Computed values

Formula & Symmetry & Case & Method & Remark & Result & lab value \\
\hline
Ba2SnBiO6 & Fm-3m, no. 225 & - & PBEsol & - & lowest optical phonon at the zone centre (negative if imaginary) -102.1 cm⁻¹ & - \\
Ca2AuAg & P4/mmm & - & PBEsol & - & energy of formation -0.52 eV/atom & - \\
Rb2Li2ZnCdSe4 & C222, no. 21 & - & GW (G0W0@r2SCAN) & - & computed band gap 3.21 eV & - \\
Cd3Se2Te & Imm2, no. 44 & - & PET-MAD-S 1.6 (machine-learned potential) & - & mean lattice thermal conductivity at 300 K 4.833 W/(m K); mean lattice thermal conductivity at 300 K with a single isotope of each element 4.896 W/(m K) & - \\
Cs2HgClBr3 & Immm, no. 71 & +1% equibiaxial strain in (100) & PET-OMAD-S (machine-learned potential) & - & volume 37.7 Å³/atom & - \\
Cs2AgF3 & Immm & - & PET-MAD-S 1.6 (machine-learned potential) & - & energy of formation -2.23 eV/atom & - \\
GeSiO4 & C222_1, no. 20 & - & HSE06 & - & energy of formation -2.29 eV/atom & - \\
Cu2HgPbS4 & I-42m & +1% biaxial strain in the (001) plane & HSE06 & - & density of states within about 0.2 eV of the Fermi level 0.020 states/eV per atom; energy relative to the unstrained cell 0.845 meV/atom; mean in-plane stress, positive in tension 0.637 GPa & - \\
InB4Sb5 & Imm2, no. 44 & - & PET-OMAD-S (machine-learned potential) & - & bulk modulus 84 GPa & - \\
Ti2Ga & I4/mmm & - & HSE06 & doubtful: it includes the strain energy of another functional's geometry & energy of formation -0.39 eV/atom & Ti2Ga (P63/mmc): formation enthalpy -117 kJ/mol (give or take 0.015, by high-temperature direct synthesis calorimetry) \\
HfS2 & Pbca, no. 61 & - & PBEsol & - & lowest optical phonon at the zone centre (negative if imaginary) 53.56 cm⁻¹ & - \\
Pd3Ni3Ge2Si & P-62m, no. 189 & - & PBEsol & - & bulk modulus 196 GPa & - \\
BaAs3 & C2/m, no. 12 & +1.6% biaxial strain in (001), no Poisson relaxation & HSE06 & doubtful & computed band gap 0.29 eV & - \\
FeRhPt4 & Amm2, no. 38 & - & HISS & - & net moment 1.15 μB/atom & - \\
CoNiCuSn2 & P3m1 & +2% biaxial strain in the (11-20) plane & CHGNet 0.3.0 (machine-learned potential) & - & volume 16.3 Å³/atom & - \\
HgCd3S3Se & R3m, no. 160 & - & r2SCAN & - & volume 26.4 Å³/atom & - \\